Simulation summary

At the r²SCAN level, HfV3In2C2 (P3m1) shows a volume of 14.3 Å³/atom.
According to HSE, CsLiZrF6 (P312) has a volume of 19.0 Å³/atom.
According to r²SCAN, Li2MgZrSeS3 (Pm) has a volume of 18.7 Å³/atom.
According to GGA-PBEsol, wolframite-type InTaO4 (-3% uniaxial deformation along [100]) has a volume of 12.0 Å³/atom. In experiments on unstrained InTaO4 (P2/c), the volume is 11.98 Å³/atom (diffraction).
According to PET-OMat-S (machine-learned potential), Sr2AgBi (P4/mmm) (P4/mmm chemical order, 33% hetero-pairs) has a volume of 33.3 Å³/atom.
At the GGA-PBEsol level, Sn2C5Si (Pmm2) shows a volume of 12.5 Å³/atom.
According to PET-OMat-S (machine-learned potential), Pu3Al (P4mm) has a volume of 21.2 Å³/atom.
At the N12-SX level, Au3Sn (Fm-3m) shows a volume of 19.0 Å³/atom.
According to r2SCAN+rVV10, C6H18SSi2 (C2/c) has a volume of 9.8 Å³/atom. In experiments on it, the volume is 10.43 Å³/atom (100 K, diffraction).
According to r²SCAN, Pt5CuP (P4/mmm) has a volume of 14.9 Å³/atom.
At the MACE-MPA-0 (machine-learned potential) level, Ga3As2Sb (Immm) shows a volume of 20.6 Å³/atom.
According to vdW-DF2, Sc4AlSeS2 (P2/m) has a volume of 20.9 Å³/atom.
At the rVV10 level, C7H7NO3S (P-1) (P = 2 GPa) shows a volume of 8.9 Å³/atom. Experimentally, C7H7NO3S (P-1) at ambient pressure has a volume of 10.10 Å³/atom (120 K, diffraction).
At the GGA-PBEsol level, Ca2CoPdZn (Imm2) shows a volume of 19.4 Å³/atom.
According to r2SCAN+D3(BJ)-ATM, Si2HCl5 (P21/c) (P = 1.5 GPa) has a volume of 23.1 Å³/atom.
According to GGA-PBEsol, Ba2Au4Zn3Ga (P-4m2) has a volume of 22.0 Å³/atom.